compound, space group, system, functional, result, experiment
delta′-NbN, P63/mmc, at 1.5 GPa, r2SCAN, lattice constant a 2.921 Å; unit-cell parameter c 5.840 Å; D_calc 8.227 g/cm³; average nearest-neighbor distance 2.231 Å, "NbN (P63/mmc) at ambient pressure: a = 2.967, c = 5.538 Å (diffraction); NbN (rock salt (B1), Fm-3m) at ambient pressure: density 8.48 g/cm³ (X-ray density)"
trigonal HfTe6Ti2, "P-31m, no. 162", -1.2% biaxial strain in the (0001) plane, r²SCAN+D3(BJ), lattice constant a 6.588 Å; unit-cell parameter c 6.651 Å; D_calc 6.906 g/cm³; average nearest-neighbor distance 2.780 Å; shortest Hf–X distance (X in the first shell) 2.836 Å; longest Hf bond length in the first coordination shell 2.836 Å, -
monoclinic Ag3BiSe4, "Pc, no. 7", -, r2SCAN, lattice constant a 7.463 Å; b-axis length 8.735 Å; unit-cell parameter c 7.381 Å; D_calc 6.258 g/cm³; average nearest-neighbor distance 2.590 Å; conventional unit-cell parameter β 110.6 degrees, -
tetragonal Co4GaNi3, "I4/mmm, no. 139", -0.5% biaxial strain in the (001) plane, PBEsol, lattice constant a 3.438 Å; unit-cell parameter c 14.40 Å; D_calc 9.401 g/cm³; average nearest-neighbor distance 2.431 Å; shortest Co–X distance (X in the first shell) 2.431 Å; longest Co bond length in the first coordination shell 2.529 Å, -